Computed values

formula & symmetry & functional & volume [Å^3/atom] & observed \\
\hline
Y3TiO6 & Pm & r²SCAN+U & 12.9 & - \\
Ni2Zr(CN2)N2 & R-3m & r²SCAN+rVV10 & 11.8 & - \\
TiTa4B6 & Cmmm & r²SCAN & 10.5 & - \\
MnNb6O4 & P4/mmm & GGA-PBEsol & 13.0 & - \\
Zn3Sb2P4 & I212121 & r²SCAN+rVV10 & 21.0 & - \\
LaZr3N5 & P-6m2 & r²SCAN & 15.7 & - \\
AgBI4 & P-42c & r²SCAN & 38.3 & - \\
orthorhombic bismuth metasilicate & Cmc21 & r²SCAN & 14.0 & - \\
SnSe & P213 & vdW-DF3-opt2 & 28.9 & SnSe (Fm-3m): volume = 27.27 Å³/atom (diffraction) \\
FeGa & P4/mmm & r²SCAN & 13.0 & FeGa (R-3m): volume = 13.33 Å³/atom (diffraction) \\
MnIr2Al4 & R-3m & r²SCAN & 14.9 & - \\
Cu4(SO4)Se & P-1 & r²SCAN+rVV10 & 12.8 & - \\